PET-MAD-S 1.6 (machine-learned potential) predicts that cubic AlOsMoLi (F$\bar{4}$3m) (remark: without LO-TO splitting) has a highest optical phonon frequency at Γ of 441 cm^-1. PBEsol gives rhombohedral HgMg$_2$O$_3$ (R$\bar{3}$m) (remark: without LO-TO splitting) a highest optical phonon frequency at Γ of 694 cm^-1. PET-OMat-S (machine-learned potential) gives tetragonal PdZr$_2$Sb$_3$ (P$\bar{4}$m2) (-1.5% biaxial strain in the (001) plane) (remark: without LO-TO splitting) a highest optical phonon frequency at Γ of 192 cm^-1. Measurements on Cu2ZnSnS4 (I-4) find a highest zone-centre phonon of 352 cm⁻¹ (single crystal, polarised Raman scattering). r²SCAN predicts that Cu2ZnSnS4 (I-42m) (remark: without LO-TO splitting) has a highest optical phonon frequency at Γ of 349 cm^-1. Measurements on unstrained TeO2 (alpha-TeO2 tetragonal, P41212) find a highest zone-centre phonon of 784 cm⁻¹ (single crystal, polarized Raman). PBEsol gives orthorhombic TeO$_2$ (Fdd2) (+1.5% shear strain between [100] and [010]) (remark: doubtful: it relaxed to a cell whose proportions differ from the given one's by over 8%; without LO-TO splitting) a highest optical phonon frequency at Γ of 703 cm^-1. HSE06 gives cubic CoRhReSi (F$\bar{4}$3m) (remark: without LO-TO splitting) a highest optical phonon frequency at Γ of 241 cm^-1. r²SCAN gives cubic AuCa$_3$N (Pm$\bar{3}$m) (+1.2% uniaxial strain along [001]) (remark: without LO-TO splitting) a highest optical phonon frequency at Γ of 339 cm^-1. r²SCAN predicts that orthorhombic Ag$_3$Cd$_2$ (Immm) (-4.5% uniaxial strain along [001], other dimensions held) (remark: without LO-TO splitting) has a highest optical phonon frequency at Γ of 156 cm^-1. rVV10 predicts that triclinic SAt (P$\bar{1}$) (on the lattice of SeAt) (remark: without LO-TO splitting) has a highest optical phonon frequency at Γ of 397 cm^-1. PBEsol gives rhombohedral ordered Sc$_{0.25}$In$_{0.25}$Al$_{0.5}$N (R$\bar{3}$m) (remark: without LO-TO splitting) a highest optical phonon frequency at Γ of 721 cm^-1. r²SCAN predicts that trigonal Al$_6$P$_5$As (P3m1) (at 1 GPa) (remark: without LO-TO splitting) has a highest optical phonon frequency at Γ of 490 cm^-1. Experiment gives unstrained PbO2 (P42/mnm) a highest zone-centre phonon of 653 cm⁻¹ (Raman). r²SCAN gives tetragonal PbO$_2$ (I4/m) (-4.5% uniaxial strain along [110]) (remark: without LO-TO splitting) a highest optical phonon frequency at Γ of 629 cm^-1. r²SCAN predicts that L12 Pt$_3$Co (+2.4% shear strain between [110] and [001]) (remark: without LO-TO splitting) has a highest optical phonon frequency at Γ of 203 cm^-1. MACE-MPA-0 (machine-learned potential) predicts that cubic Ga$_4$As$_3$Bi (P$\bar{4}$3m) (remark: without LO-TO splitting) has a highest optical phonon frequency at Γ of 227 cm^-1. Measurements on unstrained HgS (P3121) find a highest zone-centre phonon of 342 cm⁻¹ (Raman and infrared spectroscopy). r2SCAN+D3(BJ) gives cinnabar (HgS) (P3221) (+3% biaxial strain in the (0001) plane) (remark: without LO-TO splitting) a highest optical phonon frequency at Γ of 343 cm^-1. PET-MAD-S 1.6 (machine-learned potential) gives hcp Hf (P6$_3$/mmc) (+1% biaxial strain in the (10-10) plane) (remark: without LO-TO splitting) a highest optical phonon frequency at Γ of 101 cm^-1. When SO2 (Aea2) at ambient pressure is measured, the highest zone-centre phonon is 1322 cm⁻¹ (infrared absorption). r2SCAN+D3(BJ) predicts that orthorhombic SO$_2$ (Aea2) (at 2 GPa) (remark: without LO-TO splitting) has a highest optical phonon frequency at Γ of 1314 cm^-1. PET-OMat-S (machine-learned potential) gives orthorhombic CoGe$_2$ (Cmce) (-0.75% biaxial strain in the (001) plane) (remark: without LO-TO splitting) a highest optical phonon frequency at Γ of 278 cm^-1. HSE06 gives orthorhombic SnZrO$_4$ (Cmmm) (at 2 GPa) (remark: without LO-TO splitting) a highest optical phonon frequency at Γ of 787 cm^-1. r²SCAN gives rhombohedral ordered In$_{0.2}$Al$_{0.8}$P$_{0.8}$Sb$_{0.2}$ (R3m) (remark: without LO-TO splitting) a highest optical phonon frequency at Γ of 463 cm^-1. PBEsol gives A15 Mo$_3$Si (Pm$\bar{3}$n) (on the lattice of Ti3Si) (remark: without LO-TO splitting) a highest optical phonon frequency at Γ of 307 cm^-1. PBEsol predicts that monoclinic Sn$_2$BaRb$_2$Te$_4$ (C2/m) (on the lattice of Cs2BaSn2Te4) (remark: without LO-TO splitting) has a highest optical phonon frequency at Γ of 156 cm^-1. PBEsol predicts that trigonal NaKCsAs (P$\bar{3}$m1) (remark: without LO-TO splitting) has a highest optical phonon frequency at Γ of 157 cm^-1. GFN1-xTB (tight binding) gives monoclinic ordered Si$_{0.5}$Sn$_{0.25}$Ge$_{0.25}$ (Cc) (+2% uniaxial strain along [001]) (remark: without LO-TO splitting) a highest optical phonon frequency at Γ of 464 cm^-1. r²SCAN predicts that monoclinic MoTa$_4$Ti (C2/m) (+1.5% uniaxial strain along [100]) (remark: without LO-TO splitting) has a highest optical phonon frequency at Γ of 242 cm^-1. PBEsol predicts that orthorhombic ZnSiO$_3$ (Amm2) (remark: without LO-TO splitting) has a highest optical phonon frequency at Γ of 976 cm^-1. PBEsol predicts that half-Heusler CoZrAs (remark: without LO-TO splitting) has a highest optical phonon frequency at Γ of 258 cm^-1. HSE06 predicts that orthorhombic Li$_2$Se (Fdd2) (remark: without LO-TO splitting) has a highest optical phonon frequency at Γ of 427 cm^-1. r²SCAN predicts that Zr2Tl (I4/mmm) (remark: without LO-TO splitting) has a highest optical phonon frequency at Γ of 196 cm^-1. Measurements on CuInS2 (I-42d) find a highest zone-centre phonon of 328 cm⁻¹ (infrared spectroscopy). PBEsol gives chalcopyrite CuInS2 (I-42d) (remark: without LO-TO splitting) a highest optical phonon frequency at Γ of 319 cm^-1. PET-OMat-S (machine-learned potential) predicts that tetragonal ordered HgSe$_{0.2}$Te$_{0.8}$ (I$\bar{4}$m2) (remark: without LO-TO splitting) has a highest optical phonon frequency at Γ of 137 cm^-1. PBEsol gives CaYIr2Ga (Imm2) (remark: without LO-TO splitting) a highest optical phonon frequency at Γ of 233 cm^-1.